Experimentally, Ge0.2Si0.8 (alloy, amorphous) has an optical gap of 1.62 eV (film, hydrogenated (a-Si1-xGex:H), glow discharge). We ran HSE on rhombohedral ordered Ge0.2Si0.8 in R-3m, no. 166 and found that its calculated band gap E_g is 1.08 eV. We ran mBEEF on tetragonal MoInZn2 in P4/mmm, no. 123 and found that its calculated band gap E_g is 0.00 eV. When V6AlSn in Pm-3 is calculated with PBEsol+DMFT, the calculated band gap E_g is 0.00 eV. We ran HSE on rhombohedral FrKBr2 in R-3m, no. 166 and found that its calculated band gap E_g is 5.11 eV. Measurements on La4Ti3O12 (R-3) find an optical gap of 3.9 eV (at an unstated temperature, from a diffuse-reflectance Tauc plot, on a powder). When rhombohedral La4Ti3O12 in R-3, no. 148 ((0001)-plane biaxial strain: +2.25%) is calculated with r²SCAN+rVV10, the calculated band gap E_g is 3.22 eV. When orthorhombic Ti3InB4 in Pmmm, no. 47 (using the Sc3InB4 cell parameters) is calculated with HSE, the calculated band gap E_g is 0.00 eV. When Na2CdF6 in Fm-3m is calculated with MGGAC (remark: doubtful: a missing or small moment may come from starting with too little spin, or none), the calculated band gap E_g is 0.00 eV. When SnO2 (rutile, P42/mnm) is measured, the band gap is 3.6 eV (direct, low temperature). We ran HSE on orthorhombic SnO2 in Ama2, no. 40 and found that its calculated band gap E_g is 4.11 eV. Measurements on BP (zinc blende, F-43m) find a band gap of 2.0 eV. When wurtzite BP is calculated with HSE, the calculated band gap E_g is 1.83 eV. We ran GGA-PBEsol on cubic CaAu2In in Fm-3m, no. 225 and found that its calculated band gap E_g is 0.00 eV. When NaBrF2 in P63/mmc (at 12 GPa) is calculated with GW (G0W0@r²SCAN), the calculated band gap E_g is 4.55 eV. In the lab, BaSe3 (P-421m) shows a band gap of 1.6 eV (powder, optical absorption edge). We ran PBE0 on orthorhombic BaSe3 in Cmcm, no. 63 and found that its calculated band gap E_g is 1.75 eV.